triclinic Ti₂WMoC₃ [#1], point defect Hf_Ti (site 2 of 2), 1 out of 8 | BEEF-vdW | average DOS within approximately ±0.4 eV of the Fermi level: 0.374 states/eV per atom
tetragonal ScNi₅Al₄(110) [#123], film 4.1 angstroms in thickness | HSE06 hybrid DFT (remark: doubtful) | average DOS within approximately ±0.2 eV of the Fermi level: 0.395 states/eV per atom
cubic Ti₃Cu [#221], substitutional vanadium on the Ti site, 1 out of 24 | r2SCAN meta-GGA | average DOS within approximately ±0.4 eV of the Fermi level: 1.364 states/eV per atom
tetragonal Pt₉AuCu₂ [#123] | optPBE-vdW | average DOS within approximately ±0.4 eV of the Fermi level: 0.959 states/eV per atom
rhombohedral Pd₅Ni(101̄0) [#155], film 5.4 angstroms in thickness | vdW-DF2 (remark: doubtful: it includes the strain energy of another functional's geometry) | surface energy per unit area: 1.23 J m⁻²
trigonal Rh₂NiZn₃(101̄0) [#164], film 10.8 angstroms in thickness | BEEF-vdW | E_vac − EF: 4.78 eV
tetragonal V₂In(100) [#139], film 4.7 angstroms in thickness | HSE06 hybrid DFT (remark: doubtful: it includes the strain energy of another functional's geometry) | surface energy per unit area: 1.96 J m⁻²
tetragonal Zn₂TiO₄, point defect Sc_Ti, 1 out of 4 | HSE06 hybrid DFT | calculated width of the largest electronic gap close to EF: 3.518 eV | calculated HOMO-LUMO energy gap ΔEHL: 0.000 eV | total magnetic moment per cell: 1 Bohr magnetons | largest local magnetic moment (spin contribution): 0.154 Bohr magnetons; vs experiment: undoped Zn2TiO4 (cubic inverse spinel, Fd-3m): optical gap = 3.56 eV (direct Tauc plot, phase assigned within multiphase powder, diffuse reflectance Tauc plot)
tetragonal MgCdTe₂ [#123] | PET-OMat-S (machine-learned potential) | volume per atom: 27.9 A^3/atom
monoclinic Sr₂SnRuO₆ [#12] | MGGAC | average DOS within approximately ±0.4 eV of the Fermi level: 0.289 states/eV per atom | spin polarisation in the vicinity of the Fermi level: -99.37 % | largest local magnetic moment (spin contribution): 1.497 Bohr magnetons
monoclinic Ga₅AlAs₃Sb₃ [#6] | PBEsol0 | calculated width of the largest electronic gap close to EF: 0.842 eV | calculated HOMO-LUMO energy gap ΔEHL: 0.842 eV
phi-Mn₃Al₁₀, point defect Ga_Al (13-fold site), 1 out of 20 | DFT (PBEsol) | substitution energy E_sub: 0.22 eV
triclinic Fe₄As₃PSe₄ [#1] | HSE06 hybrid DFT | formation energy per atom: -0.04 eV atom⁻¹
CrIr2Zn [P4/mmm] | r2SCAN meta-GGA | average DOS within approximately ±0.4 eV of the Fermi level: 0.683 states/eV per atom
orthorhombic In₃AlSb₂As₂ [#38] | PET-OMAD-S (machine-learned potential) | bulk modulus K: 50 GPa
monoclinic Ca₂CuGe₂ [#12] | r2SCAN meta-GGA | average DOS within approximately ±0.4 eV of the Fermi level: 0.319 states/eV per atom
hexagonal YCoGa [#189] | HSE06 hybrid DFT (remark: doubtful: it includes the strain energy of another functional's geometry) | formation energy per atom: -0.24 eV atom⁻¹
tetragonal BaAl₂S₄ [#125] | HSE06 hybrid DFT | calculated band-gap energy: 4.94 eV; vs experiment: BaAl2S4 (cubic, Pa-3): band gap = 4.1 eV
YHOS [P21/m] | LAK (remark: doubtful: it includes the strain energy of another functional's geometry) | formation energy per atom: -2.33 eV atom⁻¹
trigonal HfTa₂Cr₈Al [#156], point defect Zr_Ta (next to 12 Cr, 3 Hf and 1 Ta), 1 out of 6 | optPBE-vdW | average DOS within approximately ±0.4 eV of the Fermi level: 0.849 states/eV per atom
Zr3WN6 [Cmc21], neutral W interstitial, 40-atom cell | optB86b-vdW | calculated width of the largest electronic gap close to EF: 0.369 eV | calculated HOMO-LUMO energy gap ΔEHL: 0.000 eV
C40 CrSi₂(0001) [#180], film 10.5 angstroms in thickness | HSE06 hybrid DFT | ionization potential (IP): 4.20 eV
orthorhombic TaW₃S₆Se₂ [#25] | r2SCAN+rVV10 | average DOS within approximately ±0.4 eV of the Fermi level: 0.207 states/eV per atom
orthorhombic Ni₂Co₅Ru₃ [#38] | SevenNet-l3i5 (machine-learned potential) | bulk modulus K: 252 GPa
Sn3GeSi2 [Cm], (010) surface, 8.5 Å film, hydrogen-capped | DFT-LDA | electron affinity χ: 3.47 eV
monoclinic Sr₂Ga₂Ge [#12], neutral point defect Krᵢ, 30-site supercell, all Δμ = 0 relative to the elemental phases | r2SCAN+D3(BJ)-ATM+SOC (remark: doubtful: it includes the strain energy of another functional's geometry) | defect formation energy: 3.32 eV
InVO₄-V, point defect Be_In, 1 out of 4 | DFT (PBEsol) | total magnetic moment per cell: 1 Bohr magnetons | largest local magnetic moment (spin contribution): 0.520 Bohr magnetons
CaTaAs2 [R-3m], La substituting for Ca, 1 in 7 | HSE06 hybrid DFT | substitution energy E_sub: -0.67 eV
WN2 [Fd-3m], Ta substituting for W, 1 in 8 | TPSSh (remark: doubtful: the moment doesn't fit the electron count, so bands are partly filled on this k-mesh) | calculated width of the largest electronic gap close to EF: 1.180 eV | calculated HOMO-LUMO energy gap ΔEHL: 0.000 eV | total magnetic moment per cell: 0.501 Bohr magnetons | largest local magnetic moment (spin contribution): 0.042 Bohr magnetons
MgB7 [C2/m], Be substituting for Mg (2-fold site), 1 in 8 | r2SCAN+SOC | calculated width of the largest electronic gap close to EF: 1.416 eV | calculated HOMO-LUMO energy gap ΔEHL: 1.416 eV; vs experiment: undoped MgB7 (Imma): band gap = 1.9 eV (single crystal, UV-vis spectroscopy)
monoclinic GaAlS₂Se(010) [#8], film 11.2 angstroms in thickness | MS-PBEl | calculated band-gap energy: 2.31 eV
Hf₃ZrS₂Se₆, neutral point defect Va_Hf (site 3 of 3) in a sheet, supercell size: 36 atoms | DFT (PBEsol) | electron affinity χ: 4.96 eV